Task: estimate the r2SCAN result for sulvanite Cu3VS4 (P-43m).
Answer: electronic permittivity by r2SCAN 7.00

Task: estimate the r2SCAN+rVV10 result for K2Be3Te4 (C222).
Answer: density 4.23 g/cm³, energy above competing phases 43 meV/atom and cohesive energy 3.30 eV/atom

Task: estimate the learned potential, on a structure that it relaxed and DFT didn't result for the (110) surface of monoclinic NiCo2Se4 (C2/m).
Answer: adsorption energy of H by a learned potential, which relaxed the structure 0.17 eV

Q: What does r2SCAN give for Nd2MgTiO6 (P2_1/m)?
A: The volume is 12 Å³/atom.

Task: estimate the RPBE result for NdCuO2 (R-3m) (compare: mixture) (remark: 4f levels left out).
Answer: volume in RPBE 18.07 Å³ per atom and formation energy in RPBE -2.127 eV per atom
When it is measured, the volume is 16.99 Å³/atom (diffraction).

Q: What does HSE06 give for NaLaS2 (P2/m)?
A: The computed band gap is 2.8 eV.

Q: What does r2SCAN give for Y3Pd4 (R-3)?
A: The computed band gap is 0.0 eV.

Task: estimate the PBE result for Rh2BeH2 (I4/mmm).
Answer: density 8.57 g/cm³, energy above competing phases 41 meV/atom, cohesive energy 4.14 eV/atom and states at Fermi level 0.40 per eV per atom

Task: estimate the r2SCAN result for the (2 1 0) surface plane of MoCoP (Pnma).
Answer: work function 4.6 eV

Task: estimate the PBE result for the H2N–Si(μ-NH)Si–NH2 dimer structure strained by −2%.
Answer: strain and crowding energy 0.39 eV per dimer and ionisation energy 3.34 eV

Task: estimate the HSE06 defect energies with mass action result for WS2, doped with 10^20.54 cm⁻³ Ta, grown at 1100 °C with anion share 0.6 (remark: an upper limit).
Answer: log10 of the compensating charge per cm³ 12

Task: estimate the DD-r2SCANH result for ringwoodite (Mg2SiO4).
Answer: computed band gap 9.2 eV
In the lab, Mg2SiO4 (forsterite, Pnma) shows an optical gap of 7.5 eV (single crystal, onset of absorption, possibly excitonic, band gap may be higher, optical transmission).

Task: estimate the r2SCAN result for ordered Cs0.5Rb0.5SnI2.5Cl0.5 (Pmc2_1).
Answer: volume 44 Å³/atom

Task: estimate the r2SCAN result for Li2O (Fm-3m) (gap: G0W0, wavelength: 589, thickness: 500).
Answer: computed Kane energy of the transition across the least direct gap 7.04 eV

Q: What does r2SCAN give for B in an interstitial position (B_{i}) in CaPd3 (R-3m)?
A: The binding energy of one added B atom is 0.38 eV, the volume that one added B atom takes up is 12.1 Å³ and the change of the cell's net moment with one B atom added is 0.00 μB.

Task: estimate the the study of a defect in DD-RSH-CAM (on r2SCAN's structures) result for H in an interstitial position (H_{i}) in BaIn2O4 (P2_1/m).
Answer: donor level below the conduction-band bottom, by DD-RSH-CAM 0.37 eV, defect's acceptor level by DD-RSH-CAM, above the valence-band top 4.77 eV and defect's deepest level by DD-RSH-CAM, from the nearer band edge 0.37 eV